Computed values

Crystal; Space group; System; expt.; Theory; Remark; Result
TiMoSi2; Pmc2_1; -; -; RPBE; doubtful: it includes the strain energy of another functional's geometry; formation energy per atom -0.47 eV atom⁻¹
NaFeO2; R-3m; spins ferromagnetic; -; rev-vdW-DF2; doubtful; "near-Fermi-level density of states (DOS, window half-width ≈ 0.4 eV) 0.595 states/eV per atom; electron spin polarization in an energy window around EF -97.09 %"
Hf3V3Al6C10; P-3m1; -; -; PBEsol; -; atomic volume 10.8 Å3/atom
SnSi7; P-43m; +0.5% biaxial strain in the (001) plane; -; MACE-MPA-0 (machine-learned potential); -; atomic volume 22.3 Å3/atom
TeCrO6; Pm; -; -; GW (G0W0@PBE); -; computed smallest direct gap 2.858 eV
HfTi3TaN5; R3m; -; -; SevenNet-l3i5 (machine-learned potential); -; lowest zone-centre optic mode frequency (negative when imaginary) 64.72 cm^-1
copper(II) selenide (CuSe); -; nanosheet; -; r2SCAN; -; near-Fermi-level density of states (DOS, window half-width ≈ 0.2 eV) 0.677 states/eV per atom
YGa2AlN4; Pm; uniaxial strain ∥ [100]: -0.8%; -; PBEsol; -; "distance from N to its farthest first-shell neighbor 2.284 Å; mean ε_trans 0.241 %"
Sn2Ge3SiN8; Cm; -; -; PET-OMAD-S (machine-learned potential); -; incompressibility 210 GPa
ZrSSe; Cm; -; ZrSSe (alloy, P-3m1): band gap 1.32 eV (optical absorption); rVV10; -; computed energy gap 0.55 eV
HfMoP2; Imm2; -2.4% uniaxial strain along [001]; -; PBEsol; -; computed energy gap 0.00 eV
Y3Al2GaO9; P-3m1; -; -; HSE06@PBE; -; computed smallest direct gap 4.975 eV
GeCSe4; Cc; -; -; rSCAN; -; computed smallest direct gap 1.436 eV
AlLaFe2O6; R3; -; -; PBEsol; -; "crystal density 5.754 g/cm3; mean NN distance 1.965 Å; a-axis length 5.195 Å; unit-cell parameter c 13.84 Å; mean distance between the lanthanum site and the 6 closest atoms 2.466 Å"
GeSiO4; I4_1md; uniaxial strain ∥ [001]: +0.75%; -; PET-OMat-S (machine-learned potential); -; atomic volume 8.9 Å3/atom
PZT 50/50 (Pb2ZrTiO6); I4/m; -; -; PBEsol; -; reciprocal of the direction-averaged inverse hole effective mass 0.658 m_0
GaAlAs2; P3m1; under 1.5 GPa pressure; -; PBE; -; "a-axis length 4.019 Å; unit-cell parameter c 13.22 Å; crystal density 4.428 g/cm3; mean NN distance 2.464 Å; min. Al–1NN distance 2.461 Å; distance from Al to its farthest first-shell neighbor 2.473 Å"
BaSrZr2O6; Pmm2; -1.5% biaxial strain parallel to (001); -; rigid-ion Morse (force field); doubtful; atomic volume 14.2 Å3/atom
mercuric sulfate (HgSO4); F-43m; -; -; MACE-MPA-0 (machine-learned potential); doubtful: the cell is unstable against strain in DFT; "single-crystal elastic constant C11 39.25 GPa; single-crystal elastic constant C12 40.47 GPa; single-crystal elastic constant C44 -31.56 GPa"
FePt2Pd; Pmmm; -; -; PBEsol; -; "near-Fermi-level density of states (DOS, window half-width ≈ 0.2 eV) 0.954 states/eV per atom; Fermi velocity averaged over the Fermi surface 3.648 10⁵ m/s; electron spin polarization in an energy window around EF -3.75 %; largest atomic spin magnetic moment 3.037 μ_B"
PtIrSi; F-43m; -; -; PBE; -; computed energy gap 0.00 eV
tellurium (Te); Pm-3m; +2% biaxial strain parallel to (001); -; LDA; -; "near-Fermi-level density of states (DOS, window half-width ≈ 0.2 eV) 0.573 states/eV per atom; Fermi velocity averaged over the Fermi surface 15.19 10⁵ m/s; average in-plane stress (σxx + σyy)/2 (tensile > 0) 2.412 GPa"
rock-salt PbTe; Fm-3m; -1% biaxial strain in the (001) plane; -; PET-OMat-S (machine-learned potential); -; "energy difference ΔE with respect to the unstrained lattice 2.202 meV atom⁻¹; average in-plane stress (σxx + σyy)/2 (tensile > 0) -1.017 GPa"
GaAl5PAs5; Cm; -; -; HSE06@PBE; -; computed smallest direct gap 2.385 eV